Calculated properties

SnCSi6 in P-42m, +2.25% strain along [001], no Poisson relaxation | GGA-PBE | elastic strain energy 4.121 meV atom⁻¹ | σ_uniaxial (tensile > 0) 3.072 GPa
ordered CdS0.5Se0.5 in P3m1 | GGA-PBEsol | harmonic mean of the directional hole effective masses 0.246 m0
NaAgO in P4/mmm | SevenNet-l3i5 (machine-learned potential) (remark: without LO-TO splitting) | highest phonon wavenumber at q = 0 (without LO–TO splitting) 485 cm-1
beta-MoSi2 in P6222 | MS2 | calculated E_g 0.23 eV
CaCoSi2O6 in C2/c, +2% strain along [010], no Poisson relaxation | GGA-PBEsol | average nearest-neighbor distance ⟨d_NN⟩ 1.739 Å | shortest center-to-vertex distance in the Ca coordination polyhedron 2.322 Å | maximum first-shell Ca–neighbour separation r_max 2.701 Å
ZnInAl in P4mm | GGA-PBE | E_f 0.14 eV atom⁻¹
Rb2Sn2O3 in R-3m | GGA-PBE (remark: doubtful: the differences between the cells may be largely numerical noise or rounding) | CBM effective mass 0.33 m0
NaCsSe in P4/nmm | WC | lowest optical phonon frequency at Γ (imaginary shown as negative) -79.96 cm-1
ScTaGa2 in Pmn2_1 | PET-OMat-S (machine-learned potential) | K_0 114 GPa
SiO2 in C2, +1.5% biaxial strain in the (001) plane | BKS (force field) | V/N 17.9 Å3/atom [measured: unstrained SiO2 (P3221): volume = 12.56 Å³/atom (298 K, diffraction)]
TiGeO4 in Pmn2_1 | SevenNet-0+D3(BJ) (machine-learned potential) | E_f -2.42 eV atom⁻¹
ordered KTa0.5Nb0.5O3 in P4mm, -0.75% [100] uniaxial strain | PET-MAD-S 1.6 (machine-learned potential) | elastic strain energy 0.668 meV atom⁻¹ | σ_uniaxial (tensile > 0) -2.231 GPa